Simulation summary

With r2SCAN+D3(BJ), we obtain for TaOBr₂I (C2/m, No. 12) a formation energy of -1.69 eV per atom.
Calculations on Zr₈Co₃Ni (P422, No. 89) with LDA (remark: doubtful: it includes the strain energy of another functional's geometry) yield a formation energy of -0.29 eV per atom.
With PBEsol, we obtain for Mn₆ZnGaSn₄ (P6/mmm, No. 191) a formation energy of 0.10 eV per atom.
Calculations on BaCuSn (Imm2, No. 44) with r2SCAN+SOC (remark: doubtful: it includes the strain energy of another functional's geometry) yield a formation energy of -0.41 eV per atom.
Calculations on InAl₄As₃Bi₂ (Imm2, No. 44) with LDA (remark: doubtful: it includes the strain energy of another functional's geometry) yield a formation energy of -0.16 eV per atom.
Calculations on Cd₂HgMgS₄ (Pmm2, No. 25) with PBEsol yield a formation energy of -0.72 eV per atom.
Calculations on InGaAl₂P₄ (P-42m, No. 111) with r2SCAN yield a formation energy of -0.58 eV per atom.
With optB88-vdW, we obtain for RbNaCa₂P₂ (P4mm, No. 99) a formation energy of -0.86 eV per atom.
Calculations on Cd₃ZnIn₂ (P4/mmm, No. 123) with HSE06 yield a formation energy of 0.04 eV per atom.
Calculations on BaZnOSe (Cmcm, No. 63) with LDA (remark: doubtful: it includes the strain energy of another functional's geometry) yield a formation energy of -1.89 eV per atom.
Calculations on VGa (Cmcm, No. 63) with r2SCAN yield a formation energy of -0.18 eV per atom.
With r2SCAN, we obtain for Zr₂TeSe₃Cl₄ (Cm, No. 8) (remark: doubtful: it includes the strain energy of another functional's geometry) a formation energy of -1.50 eV per atom.
With optB88-vdW, we obtain for SnZrSSe₃ (P3m1, No. 156) a formation energy of -0.90 eV per atom.
With LDA, we obtain for SnSb4Te7 (P-3m1) (remark: doubtful: it includes the strain energy of another functional's geometry) a formation energy of -0.13 eV per atom. In experiments on it, the formation enthalpy is -202.4 kJ/mol (powder, 298 K, EMF of concentration cells).
With MS1, we obtain for CdZn₄SSe₄ (I-4m2, No. 119) (remark: doubtful: it includes the strain energy of another functional's geometry) a formation energy of -0.67 eV per atom.
Calculations on PtBiS (P2₁3, No. 198) with SCAN yield a formation energy of -0.36 eV per atom.
With SCAN+rVV10, we obtain for AgAl₃As₂Te₂ (P-4m2, No. 115) a formation energy of -0.44 eV per atom.
With PBEsol, we obtain for KSnF₃ (P2₁/m, No. 11) a formation energy of -2.52 eV per atom.
Calculations on ScCo₂Ag (P4/mmm, No. 123) with MACE-MPA-0 (machine-learned potential) yield a formation energy of 0.03 eV per atom.
Calculations on SrSb (P63/mmc) with HSE06 (remark: doubtful: it includes the strain energy of another functional's geometry) yield a formation energy of -1.05 eV per atom.
Calculations on Cs₂La₂SSe₃ (P3m1, No. 156) with SevenNet-0+D3(BJ) (machine-learned potential) yield a formation energy of -1.89 eV per atom.
With PET-OMat-S (machine-learned potential), we obtain for Ta₂WB₆ (R-3m, No. 166) a formation energy of -0.44 eV per atom.
Calculations on Ba₂CuS₃ (Immm, No. 71) with r2SCAN yield a formation energy of -1.70 eV per atom.
Calculations on TiPdGe (P-62m, No. 189) with PBEsol yield a formation energy of -0.75 eV per atom.
With PET-MAD-S 1.6 (machine-learned potential), we obtain for Sc₆CuAuIn₄ (I4/mmm, No. 139) a formation energy of -0.55 eV per atom.
Calculations on SrMgNiGa (R3m, No. 160) with PBEsol yield a formation energy of -0.23 eV per atom.
With PBEsol, we obtain for GaAlP₂ (P2/m, No. 10) a formation energy of -0.28 eV per atom.
With SevenNet-0 (machine-learned potential), we obtain for RbK₃Br₄F₄ (Amm2, No. 38) a formation energy of -1.87 eV per atom.
Calculations on SrAg5Zn (I-4m2) with r2SCAN yield a formation energy of -0.14 eV per atom.
Calculations on Cs₂ZnCl₅ (P4/mmm, No. 123) with r2SCAN+SOC yield a formation energy of -1.60 eV per atom.
Calculations on W₂N (P6₃/mmc, No. 194) with SevenNet-0 (machine-learned potential) yield a formation energy of -0.14 eV per atom. Experimentally, W2N (Fm-3m) has a formation enthalpy of -71.13 kJ/mol (298 K).
With optB88-vdW, we obtain for Cu5In (P-62m) a formation energy of 0.04 eV per atom.